Computed values

hybrid DFT (HSE06) gives a neutral indium monovacancy (site 2 of 5) in Ga2In5P4As3 (#8) (42-atom cell) a calculated maximum gap around the Fermi energy of 0.773 eV and a calculated HOMO-LUMO gap of 0.000 eV.

DFT (LDA) gives an aluminum atom occupying a gallium lattice site in GaB4As5 (#8) (1 in 5) a calculated maximum gap around the Fermi energy of 0.452 eV and a calculated HOMO-LUMO gap of 0.452 eV.

LC-ωPBE gives ScSr2SbO6 (#87) a calculated maximum gap around the Fermi energy of 11.33 eV and a calculated HOMO-LUMO gap of 11.33 eV.

hybrid DFT (HSE06) gives a hafnium atom occupying a magnesium lattice site in MgO2 (#205) (1 in 8) a calculated maximum gap around the Fermi energy of 4.169 eV and a calculated HOMO-LUMO gap of 4.169 eV. Measurements on MgO2 (Pa-3) find an optical gap of 4.41 eV (nanostructure, UV-Vis absorption).

hybrid DFT (HSE06) gives Rb2ThAg2Se4 (C2/m) a calculated maximum gap around the Fermi energy of 1.969 eV and a calculated HOMO-LUMO gap of 1.969 eV.

DD-r²SCANH predicts that a neutral Cd-on-Zn antisite in Rb2CdZn2S4 (C2/m) (36-atom cell) has a calculated maximum gap around the Fermi energy of 3.760 eV and a calculated HOMO-LUMO gap of 3.760 eV.

HISS predicts that S substituting for Se in a sheet of MgPSe3 (1 in 24) has a calculated maximum gap around the Fermi energy of 3.662 eV and a calculated HOMO-LUMO gap of 3.662 eV.

hybrid DFT (HSE06) gives a selenium atom occupying an arsenic lattice site (next to 4 In) in ordered In0.75Al0.25P0.75As0.25 (#160) (1 in 6) a calculated maximum gap around the Fermi energy of 1.289 eV and a calculated HOMO-LUMO gap of 0.000 eV.

DSH gives a neutral Zn-on-Mg antisite (site 1 of 3) in Mg5ZnO6 (P4/mmm) (48-atom cell) a calculated maximum gap around the Fermi energy of 6.618 eV and a calculated HOMO-LUMO gap of 6.618 eV.

r²SCAN+rVV10 predicts that a neutral barium monovacancy in ThBaK2S4 (#10) (32-atom cell) has a calculated maximum gap around the Fermi energy of 2.605 eV and a calculated HOMO-LUMO gap of 0.000 eV.

LDA+U predicts that a gold atom occupying a germanium lattice site in rhombohedral GeTe (1 in 16) (remark: doubtful: the k-points may have missed a band edge, or a crossing of bands) has a calculated maximum gap around the Fermi energy of 0.610 eV and a calculated HOMO-LUMO gap of 0.000 eV. When undoped GeTe (R3m) is measured, the optical gap is 0.5 eV.

r²SCAN+SOC gives CdZn3STe3 (Pmm2) a calculated maximum gap around the Fermi energy of 0.939 eV and a calculated HOMO-LUMO gap of 0.939 eV.

SCAN0 predicts that an iron atom occupying a calcium lattice site in V2CaO5 (#59) (1 in 4) (remark: not the ground state) has a calculated maximum gap around the Fermi energy of 3.846 eV, a calculated HOMO-LUMO gap of 3.846 eV, a total magnetic moment per cell of 12 μB and a largest atomic spin magnetic moment of 3.734 μB.

B3PW91 predicts that Hg6BeTe7 (#146) has a calculated maximum gap around the Fermi energy of 0.930 eV and a calculated HOMO-LUMO gap of 0.930 eV.

hybrid DFT (HSE06) predicts that a mercury atom occupying an indium lattice site (next to 4 P) in Ga3In3P2As4 (#156) (1 in 9) has a calculated maximum gap around the Fermi energy of 0.705 eV and a calculated HOMO-LUMO gap of 0.000 eV.

hybrid DFT (HSE06) gives a gold atom occupying a tin lattice site in 4H-SnS2 (#186) (1 in 18) (remark: doubtful) a calculated maximum gap around the Fermi energy of 0.979 eV. As measured, undoped SnS2 (4-layer polytype, P63mc) has a band gap of 2.22 eV (optical absorption).